Computed values

formula, space group, case, method, remark, result, measured
NbMoPt4Si6, Pm, -, DFT-PBE, -, density of electronic states g(E) within roughly 0.4 eV on either side of the Fermi level 0.229 states/eV per atom, -
Fe2TaNbO8, #44, -, PBE+U, -, net magnetic moment μ 0.0 Bohr magnetons per atom, -
Hf4TiB5, #71, -, PET-OMat-S (machine-learned potential), -, B0 167 GPa, -
W2Si3C5, #119, (001) in-plane biaxial strain of -3%, PET-OMAD-S (machine-learned potential), -, strain-induced change in total energy 20.35 meV/atom; average in-plane stress (tensile positive) -10.12 GPa, -
CuBiCl4, #166, -, PET-MAD-S 1.6 (machine-learned potential), -, ΔHf -0.7 eV atom⁻¹, -
alpha-Sn, Fd-3m, -, DFT-PBE, -, cell volume per atom 37 Å3/atom, volume 34.19 Å³/atom (diffraction)
In2SeS, -, sheet, hybrid DFT (HSE06), -, theoretical bandgap 2.7 eV, -
Pb2Zn3P2O2, #139, under uniaxial strain of -2.4% in the [100] direction, PET-OMat-S+D3(BJ) (machine-learned potential), -, cell volume per atom 16 Å3/atom, -
Ga5PSb4, #82, -, PBEsol+D3, -, average electron effective mass 0.02 m_e, -
Zr3NbO8, R-3m, -, SevenNet-0 (machine-learned potential), -, B0 218 GPa, -
β′-AgZn, Pm-3m, -1% biaxial strain in the (001) plane, DFT-PBE, -, cell volume per atom 16 Å3/atom, unstrained AgZn (Pm-3m): volume 15.72 Å³/atom (diffraction)
Te, #26, -, DFT (LDA), -, theoretical bandgap 0.0 eV, Te (helical chains): band gap 0.33 eV
P2O3, -, sheet, PBEsol+D3(BJ), -, valence band maximum below the vacuum level 6.4 eV, -
CaPbNb2O6, Amm2, -, SCAN, doubtful: it includes the strain energy of another functional's geometry, ΔHf -2.5 eV atom⁻¹, -
HfZrTi2O8, #25, -, DFT (r2SCAN), -, lattice parameter along the a axis 3.462 Å; lattice parameter b 3.507 Å; cell length c 10.40 Å; crystallographic density Dx 6.489 g/cc; average nearest-neighbor distance ⟨dNN⟩ 1.976 Å, -
Fe3Co2Pd, #164, -, SevenNet-0 (machine-learned potential), -, cell volume per atom 12 Å3/atom, -
Ga2Al2SbAs3, #160, (11-20) in-plane biaxial strain of +4.5%, DFT-PBEsol, -, lattice parameter along the a axis 8.426 Å; cell length c 20.96 Å; crystallographic density Dx 4.321 g/cc; average nearest-neighbor distance ⟨dNN⟩ 2.524 Å; minimum first-shell distance around Ga 2.507 Å; longest Ga–X distance (X = first-shell neighbor) 2.673 Å, -
Pt2NiCu, #187, -, DFT-PBE, -, cell volume per atom 14 Å3/atom, -
Al2Sn, I4/mmm, on the lattice of Al2Pb, DFT-PBE, doubtful, density of electronic states g(E) within roughly 0.2 eV on either side of the Fermi level 0.493 states/eV per atom, -
LiNiAl2, #225, -, DFT (LDA), -, density of electronic states g(E) within roughly 0.2 eV on either side of the Fermi level 0.242 states/eV per atom; Fermi velocity averaged over the Fermi surface 9.383 10⁵ m/s, -
IrNiSi2, #25, -, DFT (r2SCAN), -, cell volume per atom 13 Å3/atom, -
Cu, -, -, DFT (LDA), -, single-crystal elastic constant C44 102.1 GPa; Poisson's ratio from the Hill-averaged bulk and shear moduli 0.348; polycrystalline longitudinal sound velocity 5.382 km s⁻¹; isotropic aggregate VS 2.597 km s⁻¹; Debye characteristic temperature from elastic data 392.5 K, "C44 75 GPa (from elastic measurements), Poisson's ratio 0.36 (>99.95% purity), longitudinal speed of sound 4760 m/s (298 K, annealed), transverse speed of sound 2325 m/s (293 K), Debye temperature 343 K (fcc)"
GeZrO4, P-4m2, -, DFT-PBE, doubtful, harmonic mean of the directional hole effective masses 1.629 m_e, -
Sb3AlO4S2, #38, P = 8 GPa, DFT-PBEsol, -, crystallographic density Dx 6.158 g/cc; average nearest-neighbor distance ⟨dNN⟩ 2.157 Å; avg. NN distance at the Al site (4 neighbors) 1.836 Å, -